DFT results

TlCoF6 (space group R-3)
functional: HSE06
largest atomic spin magnetic moment: 3.321 μB

(001) orthorhombic Ti2VO6 surface (space group Pnnm), 12.4 Å thick
functional: r2SCAN
largest atomic spin magnetic moment: 0.793 μB

trigonal MnNiSe2O8 (space group P-3m1)
functional: optB88-vdW+U
remark: not the ground state
largest atomic spin magnetic moment: 4.694 μB

X1-LSO, Nb atom occupying a Lu lattice site (Nb_{Lu}) (site 2 of 2), 1 out of 8
functional: HSE06
remark: doubtful: two programs disagree under PBEsol
largest atomic spin magnetic moment: 1.193 μB

cubic K2MnH6 (space group Fm-3m)
functional: PBEsol+SOC
largest atomic spin magnetic moment: 3.053 μB
largest absolute orbital contribution to an atom's magnetic moment: 0.001 μB

monoclinic FeNb2O6 (iron(II) niobate) (space group C2/m), (010)-oriented surface, 5.6 Å thick
functional: LDA+U
largest atomic spin magnetic moment: 3.743 μB

tetragonal FeVO4 (iron vanadate) (space group I-4m2)
functional: PBEsol+SOC
largest atomic spin magnetic moment: 3.708 μB
largest absolute orbital contribution to an atom's magnetic moment: 0.016 μB
measured: FeVO4 (P-1): ordered moment 4.51 μB (for Fe, the largest of three sites, along the ellipse's major axis, at 2 K, by neutron diffraction)

orthorhombic K2CdSn (space group Cmcm), Al atom occupying a Cd lattice site (Al_{Cd}), 1 out of 8
functional: HSE06
largest atomic spin magnetic moment: 0.027 μB

ilmenite-type CoMnO3
functional: r2SCAN
largest atomic spin magnetic moment: 2.591 μB

rhombohedral In17BiAs18 (space group R3m)
functional: TM
remark: doubtful
largest atomic spin magnetic moment: 0.025 μB

tetragonal YGe2NbO8 (space group I-4m2), Fe atom occupying a Ge lattice site (Fe_{Ge}) (site 1 of 2), 1 out of 6
functional: PBEsol
largest atomic spin magnetic moment: 2.936 μB

2H-tungsten disulfide, Au atom occupying a W lattice site (Au_{W}), 1 out of 8
functional: OFR2
largest atomic spin magnetic moment: 0.369 μB

β-NiB4O7
functional: TASK
largest atomic spin magnetic moment: 1.737 μB

tetragonal YUO4 (space group I4_1/amd)
functional: optPBE-vdW
largest atomic spin magnetic moment: 1.064 μB

rhombohedral LiLuS2 (space group R-3m), P atom occupying a S lattice site (P_{S}), 1 out of 14
functional: r2SCAN
remark: doubtful
largest atomic spin magnetic moment: 0.510 μB

rhombohedral BiFeAl2O6 (space group R3)
functional: r2SCAN+rVV10
remark: not the ground state
largest atomic spin magnetic moment: 4.030 μB

(010) monoclinic NaMn3O6 surface (space group C2/m), 12.6 Å thick
functional: HSE06
largest atomic spin magnetic moment: 3.333 μB

B3 beryllium selenide, Au atom occupying a Be lattice site (Au_{Be}), 1 out of 27
functional: r2SCAN
largest atomic spin magnetic moment: 0.202 μB

cubic Rb2MnI6 (space group Fm-3m)
functional: r2SCAN
largest atomic spin magnetic moment: 3.725 μB

LaFe3B4O12 (space group R32)
functional: r2SCAN
remark: not the ground state
largest atomic spin magnetic moment: 4.098 μB

beta-germanium nitride (space group P6_3/m), Re atom occupying a Ge lattice site (Re_{Ge}), 1 out of 18
functional: r2SCAN
remark: doubtful: two programs disagree under PBEsol
largest atomic spin magnetic moment: 0.454 μB

trigonal UV2O6 (space group P-31m)
functional: OFR2
largest atomic spin magnetic moment: 1.373 μB

L12 CrPt3 (space group Pm-3m), (311) surface, 5.8 Å film
functional: PBEsol
remark: doubtful: the result may have an error that comes from the set-up or the analysis
largest atomic spin magnetic moment: 2.888 μB

rhombohedral CuCrS2 (copper chromium disulfide) (space group R3m), (11-20)-oriented surface, 3.5 Å thick
functional: SCAN
largest atomic spin magnetic moment: 3.102 μB

orthorhombic La2Te3MoO12 (space group Pnma), Sb atom occupying a Te lattice site (Sb_{Te}) (6-fold site), 1 out of 12
functional: PBEsol+SOC
remark: doubtful: differences from other cells or methods may come from unequal k-meshes, smearings or other settings
largest atomic spin magnetic moment: 0.238 μB

paramontroseite vanadium dioxide
functional: HISS
largest atomic spin magnetic moment: 0.867 μB

monoclinic NaVF4 (space group P2_1/c)
functional: PBEsol
largest atomic spin magnetic moment: 1.584 μB

monoclinic TaNbO5 (space group Cc), neutral vacancy on the O sublattice (V_{O}) (site 5 of 5), periodic cell with 28 atoms
functional: r2SCAN
largest atomic spin magnetic moment: 0.404 μB

cubic Cs2OsCl6 (caesium hexachloroosmate) (space group Fm-3m), (110)-oriented surface, 10.8 Å thick
functional: r2SCAN
largest atomic spin magnetic moment: 1.584 μB

NiGeO3 (space group R-3), (0001) surface, 13.6 Å film
functional: N12
largest atomic spin magnetic moment: 1.518 μB

K2CuO2, (110)-oriented film, around 11 Å in thickness, indices relative to the ordered structure's axes
functional: HSE06
largest atomic spin magnetic moment: 0.493 μB

hexagonal CsMnBr3 (cesium manganese bromide) (space group P6_3/mmc), (10-10)-oriented surface, 6.5 Å thick
functional: r2SCAN+rVV10
remark: not the ground state
largest atomic spin magnetic moment: 4.603 μB